First-principles data

| formula | symmetry | system | functional | result | lab value |
|---|---|---|---|---|---|
| ScAl3O6 | P-3m1 | (10-10) surface, 10.9 Å film | HSE06 | E_vac − E_CBM 2.65 eV | - |
| NbMnB2 | Amm2 | (010) surface, 9.6 Å film | PBE | vacuum work function 4.28 eV | - |
| Ni2In3 | P-3m1 | - | PBE | formation enthalpy -0.17 eV per atom | formation enthalpy -103.6 kJ/mol (298.15 K, experimental value quoted from Schmid) |
| Mg2SSe | R-3m | (11-20) surface, 5.6 Å film | PBEsol | IP 4.64 eV | - |
| Y2CSe | - | (11-20) film, about 7 Å thick (on the ordered crystal's own axes), with S for the outermost Se | PBEsol | IP 3.22 eV | - |
| Na3AlP2 | C2/c | neutral Na interstitial, 24-atom cell | PBEsol | calculated largest spacing between adjacent energy levels near the Fermi level 1.276 eV; calculated HOMO-LUMO energy gap ΔE_HL 0.000 eV | - |
| AuPTeI | Pmc21 | - | PET-OMat-S (machine-learned potential) | ω_max(Γ) of the simulation cell 271.1 cm^-1 | - |
| InS (indium monosulfide) | R3m | - | r2SCAN+rVV10 | mean atomic volume 26.3 A^3/atom | InS (Pnnm): volume 23.29 Å³/atom (diffraction) |
| A15 Mo3Si | Pm-3n | - | PBEsol | average DOS within approximately ±0.4 eV of the Fermi level 0.478 states/eV per atom | - |
| AcH2 (actinium dihydride) | Fm-3m | - | MACE-MPA-0 (machine-learned potential) | mean atomic volume 16.9 A^3/atom | - |
| In3GaN3As | P3m1 | (11-20) surface, 7.1 Å film | PBEsol | surface energy γ 0.56 J/m² | - |
| Mo2SSe3 | P3m1 | - | PBE0 | calculated largest spacing between adjacent energy levels near the Fermi level 1.905 eV; calculated HOMO-LUMO energy gap ΔE_HL 1.905 eV | - |
| Mo3Sn | - | (0001) film, about 9 Å thick, with Si for the outermost Sn | PBEsol | average DOS within approximately ±0.2 eV of the Fermi level 0.519 states/eV per atom | - |
| GaAlS3 | Cm | (010) surface, 7.2 Å film | HSE06@PBE | calculated minimum direct energy gap 2.462 eV | - |
| InGaAlAs3 | P3m1 | (11-20) surface, 10.3 Å film | HSEsol | calculated minimum direct energy gap 1.752 eV | - |
| TiSnS4 | P2/m | - | PBE+D3(BJ) | mean atomic volume 20.4 A^3/atom | - |